Computed values

When CsYCdBr6 (P312) is calculated with DFT (r2SCAN), the formation energy from the elements is -1.91 eV per atom.
We ran MACE-MPA-0 (machine-learned potential) on Ni5CuAl4 (No. 123) and found that its formation energy from the elements is -0.54 eV per atom.
When MoCo3Si2Ge2 (No. 1) is calculated with DFT (r2SCAN), the formation energy from the elements is -0.13 eV per atom.
We ran r²SCAN+SOC on V5Ru2 (C2/m) (remark: doubtful: it includes the strain energy of another functional's geometry) and found that its formation energy from the elements is -0.36 eV per atom.
We ran hybrid DFT (HSE06) on Ag3CuIn (No. 62) (remark: doubtful: it includes the strain energy of another functional's geometry) and found that its formation energy from the elements is -0.02 eV per atom.
When Ga3SiCN3 (No. 6) is calculated with PET-OMat-S (machine-learned potential), the formation energy from the elements is -0.48 eV per atom.
When Au2Ag3In2 (No. 12) is calculated with DFT (r2SCAN), the formation energy from the elements is -0.10 eV per atom.
We ran DFT-PBEsol on alpha-quartz GeO2 (P3221) and found that its formation energy from the elements is -1.70 eV per atom. In experiments on GeO2 (P3221), the formation enthalpy is -550 kJ/mol (298 K, thermochemical tables).
When Rb2SrSn2Se4 (No. 12) is calculated with LAK (remark: doubtful: it includes the strain energy of another functional's geometry), the formation energy from the elements is -1.18 eV per atom.
When Sn2Se3 (No. 62) is calculated with hybrid DFT (HSE06) (remark: doubtful: it includes the strain energy of another functional's geometry), the formation energy from the elements is -0.40 eV per atom.
We ran SOGGA on a 2D form of Ta2Te2Se (No. 12) (1 layer) (remark: doubtful: it includes the strain energy of another functional's geometry) and found that its formation energy from the elements is -0.46 eV per atom.
We ran DFT-PBEsol on VRuCoNi (No. 47) and found that its formation energy from the elements is -0.19 eV per atom.